Computed values

In experiments on PbFe0.5Nb0.5O3 (alloy, rhombohedral perovskite, R3), the ordered moment is 2.55 μB (polycrystal, for Fe, 4.2 K, neutron diffraction). With HSE06, we obtain for Pb2FeNbO6 (Fm-3m) (remark: not the ground state) a maximum atom-resolved spin moment of 4.239 μB.
Calculations on triclinic ZnCuMo2O8 (P-1) (P = 8 GPa) with r2SCAN yield a maximum atom-resolved spin moment of 0.650 μB.
With revTPSS, we obtain for trigonal Cs2LiCrH6 (P-3m1) (↑↓↑↓ spin stacking of (10-10) planes) a maximum atom-resolved spin moment of 2.928 μB.
With PBEsol, we obtain for tetragonal TaMnIr2 (P4/mmm) (magnetic moments in a 120° spiral) a maximum atom-resolved spin moment of 1.838 μB.
Calculations on rhombohedral Na2MnTeO6 (R3) (↑↓↑↓ spin stacking of (10-10) planes) with TM yield a maximum atom-resolved spin moment of 2.693 μB.
Experiment gives unstrained Pb2FeTaO6 (alloy, R3m) an ordered moment of 3.08 μB (for Fe, 10 K, neutron powder diffraction). With HSE06, we obtain for orthorhombic Pb2FeTaO6 (Pmm2) ([001] axis strained uniaxially by -1%) (remark: not the ground state) a maximum atom-resolved spin moment of 4.230 μB.
With B3LYP, we obtain for rhombohedral CdLa2MnO6 (R-3) a maximum atom-resolved spin moment of 2.687 μB.
With r²SCAN+rVV10, we obtain for rhombohedral CrTeBr (R3m) a maximum atom-resolved spin moment of 3.329 μB.
Experiment gives Cr2O3 (R-3c) an ordered moment of 2.8 μB (for Cr, 4.2 K). Calculations on orthorhombic Cr2O3 (Immm) (FM configuration) with PBEsol yield a maximum atom-resolved spin moment of 2.365 μB.
With HISS, we obtain for tetragonal SrLaVO4 (I4mm) a maximum atom-resolved spin moment of 1.603 μB.
Calculations on tetragonal EuHCl (P4/nmm) with PBEsol+U yield a maximum atom-resolved spin moment of 6.775 μB.
Experiment gives MnTe (NiAs type, P63/mmc) an ordered moment of 5 μB (for Mn). Calculations on tetragonal MnTe (P4_2/mnm) with r2SCAN (remark: not the ground state) yield a maximum atom-resolved spin moment of 4.482 μB.
With LDA, we obtain for cubic Ca3CoO (Pm-3m) (magnetic moments in a 120° spiral) a maximum atom-resolved spin moment of 1.098 μB and an energy referenced to the solution from a parallel initial spin alignment of 23.25 meV per Co atom.
Calculations on monoclinic Eu2CN2Cl2 (C2/m) with r2SCAN yield a maximum atom-resolved spin moment of 6.585 μB.
With HSE12s, we obtain for Ca2MnSe3 (Cmcm) (spins ferromagnetic) a maximum atom-resolved spin moment of 4.495 μB.
With HSE06, we obtain for cubic MnHg3Se4 (P-43m) a maximum atom-resolved spin moment of 4.440 μB.
With LDA, we obtain for monoclinic Ca2MnSbO6 (C2/m) (remark: not the ground state) a maximum atom-resolved spin moment of 3.768 μB.
With vdW-DF2, we obtain for PbMnWO6 (P312) (spins up-up-down-down) a maximum atom-resolved spin moment of 2.611 μB and a relative total energy (ferromagnetic start = 0) of -6.444 meV per Mn atom.
With HSE06, we obtain for trigonal CeAg3Sb2 (P-3m1) a maximum atom-resolved spin moment of 0.992 μB.
With PBEsol+U, we obtain for V2AgO6 (P-1) a maximum atom-resolved spin moment of 0.407 μB.
Calculations on monoclinic CoCrRhSe4 (Cm) (++− spin pattern) with MS-B86bl yield a maximum atom-resolved spin moment of 2.934 μB.
With r2SCAN, we obtain for FeNbF6 (Fm-3m) (at 3 GPa) a maximum atom-resolved spin moment of 3.689 μB.
Calculations on tetragonal FeCo2PtN (P4/mmm) with HSE12s yield a maximum atom-resolved spin moment of 3.402 μB.
With HSE12s, we obtain for trigonal VPt2S6 (P-3m1) (P = 2 GPa) a maximum atom-resolved spin moment of 1.314 μB.